Calculated properties

[PBE] Sn2NiCu5 (Pmm2), +1.6% uniaxial strain along [010]: mean atomic volume = 14.3 Å^3/atom
[HSE06@PBE] GeBiSbSe4, 2D slab: VBM depth below vacuum = 5.83 eV
[PBEsol] 10H-ZnS, -3% uniaxial strain along [1-100]: mean atomic volume = 19.0 Å^3/atom [expt.: unstrained ZnS (10-layer polytype, P63mc): volume 19.76 Å³/atom (diffraction)]
[PBEsol] AlCu2Ni (P2/m), +3.6% biaxial strain in the (010) plane: unit-cell edge length a = 4.321 Å, length of lattice vector b = 2.615 Å, unit-cell edge length c = 4.450 Å, density = 7.255 g/cm³, average distance from each atom to its closest neighbor = 2.525 Å, shortest Cu nearest-neighbour distance = 2.525 Å
[PBEsol] PdFe4 (I4/mmm), on the lattice of Fe4Ni: DOS near E_F (about ±0.2 eV) = 0.929 states/eV per atom, spin polarisation near the Fermi level = -4.83 %, maximum atom-resolved spin moment = 2.528 Bohr magnetons
[PET-OMAD-S (machine-learned potential)] Ta4WTi2C7 (Cm), -0.8% biaxial strain in the (001) plane: strain energy per atom = 2.156 meV/atom, ⟨σ_∥⟩ (tension positive) = -4.104 GPa
[PBEsol] TaScO4 (Pnc2), +1.6% uniaxial strain along [001] (remark: without LO-TO splitting): highest optical phonon frequency at Γ = 838 cm^-1
[PBE] Al2CuCo (P4/mmm), at 6 GPa (remark: doubtful): total magnetic moment per atom = 0.07 μ_B/atom
[LDA] zincblende AlP, -4.5% uniaxial strain along [110], other dimensions held: lowest Γ-point phonon frequency excluding acoustic modes (imaginary reported as negative) = 463.5 cm^-1
[PBE+D3(BJ)] Mo3WS7Se (P3m1): unit-cell edge length a = 3.165 Å, unit-cell edge length c = 24.33 Å, density = 6.099 g/cm³, average distance from each atom to its closest neighbor = 2.412 Å
[PBEsol] Ge2BiSb3Se8 (C222): formation energy from the elements = -0.18 eV per atom
[LDA] Al3P2As (P3m1), +2.4% biaxial strain in the (0001) plane, other dimensions held: calculated energy gap = 1.34 eV
[HSE06] ZrSSe (P3m1), +2.4% uniaxial strain along [11-20], other dimensions held: calculated minimum vertical band gap = 1.872 eV
[PBEsol] delta-MoN (P6_3mc): DOS near E_F (about ±0.4 eV) = 0.398 states/eV per atom
[PBE+D3(BJ)] PtSSe (P3m1), +2% uniaxial strain along [1-100], other dimensions held: average distance from each atom to its closest neighbor = 2.461 Å, shortest S nearest-neighbour distance = 2.423 Å, longest center-to-vertex distance in the S coordination polyhedron = 2.453 Å
[r2SCAN] PbTi2ZrS6 (P4/mmm) (remark: doubtful: it includes the strain energy of another functional's geometry): formation energy from the elements = -0.92 eV per atom
[PBEsol] ZnMg7Ca4 (Amm2), +2% biaxial strain in the (001) plane, other dimensions held (remark: doubtful): strain energy per atom = 4.421 meV/atom
[PBEsol] Cu2SiO3 (Cmc2_1): mean atomic volume = 11.7 Å^3/atom
[MACE-MPA-0 (machine-learned potential)] Ga2Ge2O7 (Fd-3m): bulk modulus B = 178 GPa
[r2SCAN] half-Heusler NiScSb: mean atomic volume = 18.7 Å^3/atom
[LDA] GeTiO3 (Amm2): direction-averaged hole mass m_h (harmonic mean) = 0.608 m_e
[PBE+D3(BJ)] PtNbS4 (C2/m), at 1.5 GPa: mean atomic volume = 18.2 Å^3/atom
[PBE] Sb2AlAs3 (P3m1), on the lattice of In2AlAs3: average distance from each atom to its closest neighbor = 2.709 Å, Sb-site bond length averaged over the 4 nearest neighbours = 2.822 Å
[PET-MAD-S 1.6+D3(BJ) (machine-learned potential)] SnZnO3 (R3m), +2.4% biaxial strain in the (0001) plane, other dimensions held (remark: without LO-TO splitting): highest optical phonon frequency at Γ = 565 cm^-1
[PET-OMAD-S (machine-learned potential)] Al3GaO6 (R3), -1% uniaxial strain along [11-20]: mean atomic volume = 8.8 Å^3/atom
[PET-MAD-S 1.6 (machine-learned potential)] PtHfS2Te2, 2D slab, +2% uniaxial strain in its plane, at right angles to a shortest lattice vector: strain energy per atom = 1.890 meV/atom, in-plane uniaxial stress (+ tensile, − compressive) = 0.781 N/m
[MACE-MPA-0 (machine-learned potential)] Mn5V5Si6 (P31m) (remark: not the ground state): formation energy from the elements = -0.48 eV per atom
[SevenNet-l3i5 (machine-learned potential)] BAlN2 (Pmn2_1): lowest Γ-point phonon frequency excluding acoustic modes (imaginary reported as negative) = 254.5 cm^-1
[MACE-MPA-0 (machine-learned potential)] VNbC2 (P-6m2), -4.5% biaxial strain in the (0001) plane: strain energy per atom = 71.46 meV/atom, ⟨σ_∥⟩ (tension positive) = -26.08 GPa
[PBE+D3(BJ)] GaInLa (P-6m2), +1.5% biaxial strain in the (10-10) plane, other dimensions held: DOS near E_F (about ±0.2 eV) = 0.515 states/eV per atom, average v_F = 5.449 10⁵ m/s
[r2SCAN] Ti5HfN6 (P-1), -2.4% biaxial strain in the (100) plane: longest center-to-vertex distance in the Hf coordination polyhedron = 2.189 Å, strain perpendicular to the (100) plane = 1.060 %
[PBE] HfFeCrGe2 (Pbcm): mean atomic volume = 14.4 Å^3/atom